Simulation summary

Task: estimate the SevenNet-0 (machine-learned potential) result for Ba2MgAl7 (P-4m2).
Answer: G_H 12.67 GPa, Hill Young's modulus E_H 34.36 GPa, elastic constant C11 57.77 GPa, elastic constant C12 21.12 GPa, elastic constant C13 35.70 GPa and elastic constant C33 62.82 GPa

Q: What does DFT (r2SCAN) give for AlGa5As2Sb4 (#156)?
A: The mass density is 5.202 g/cm^3, the average nearest-neighbor distance ⟨d_NN⟩ is 2.561 Å, the unit cell dimension a is 4.241 Å, the cell length c is 20.75 Å and the avg. NN distance at the As site (4 neighbors) is 2.531 Å.

Q: What does PET-MAD-S 1.6 (machine-learned potential) give for La3CSn (Pm-3m)?
A: The atomic volume is 27.7 Å^3/atom.

Task: estimate the DFT (PBEsol) result for ZnWF6 (P312).
Answer: G_H 23.61 GPa, Hill Young's modulus E_H 62.17 GPa, elastic constant C11 70.92 GPa, elastic constant C12 39.62 GPa, elastic constant C13 48.83 GPa and elastic constant C33 110.1 GPa

Q: What does BLYP give for Co2VTiSb2 (#115)?
A: The computed energy gap is 0.00 eV.

Task: estimate the DFT (PBEsol) result for Ba4O3 (#215).
Answer: atomic volume 31.1 Å^3/atom

Q: What does QSGW give for VRhSn (F-43m)?
A: The computed lowest direct bandgap is 1.442 eV.

Q: What does DFT (r2SCAN) give for NaAl2S3I (Cm) (-0.75% biaxial strain in the (001) plane)?
A: The unit cell dimension a is 12.40 Å, the cell parameter along the b axis is 3.725 Å, the cell length c is 8.014 Å, the mass density is 2.707 g/cm^3, the average nearest-neighbor distance ⟨d_NN⟩ is 2.358 Å and the minimum distance from Na to its nearest neighbors is 2.736 Å.

Experiment gives Al2GaN3 (alloy, P63mc) a band gap of 4.87 eV (film, optical transmittance and reflectance).
Q: What does AM05 give for Al2GaN3 (#186) (ε_biax = +1% in the (0001) plane, all other strains zero)?
A: The computed energy gap is 3.05 eV.

Q: What does rVV10 give for epsilon-InSe (+0.8% uniaxial deformation along [0001])?
A: The atomic volume is 30.8 Å^3/atom.

Q: What does DFT (PBEsol) give for YPt5As (P4/mmm)?
A: The DOS within ~0.2 eV of E_F is 0.271 states/eV per atom, the G_H is 66.98 GPa, the Hill Young's modulus E_H is 180.7 GPa, the elastic constant C11 is 274.1 GPa, the elastic constant C12 is 183.5 GPa and the elastic constant C13 is 146.6 GPa.

Q: What does HSE12s give for AuNb2C (#160)?
A: The computed energy gap is 0.00 eV.

Q: What does r2SCAN+rVV10+SOC give for ZnCd2SSe2 (#156)?
A: The atomic volume is 25.2 Å^3/atom.

Q: What does G0W0+BSE give for ZnCa2O3 (#71)?
A: The lowest direct exciton binding energy is 0.542 eV and the refractive index at 589 nm including excitonic effects is 2.047.

In experiments on Co2B (I4/mcm), the saturation moment per atom is 0.507 μB (Al2Cu type, bulk magnetic measurements).
Q: What does SCAN give for Co2B (#140)?
A: The net magnetization is 0.88 Bohr magnetons per atom.

When Cd0.4Zn0.6O (alloy, wurtzite, P63mc) is measured, the optical gap is 2.95 eV (direct, electrodeposited polycrystalline film, optical transmission).
Task: estimate the vdW-DF2 result for Zn3Cd2O5 (#166) (at the lattice parameters of Mg2Zn3O5).
Answer: computed energy gap 0.80 eV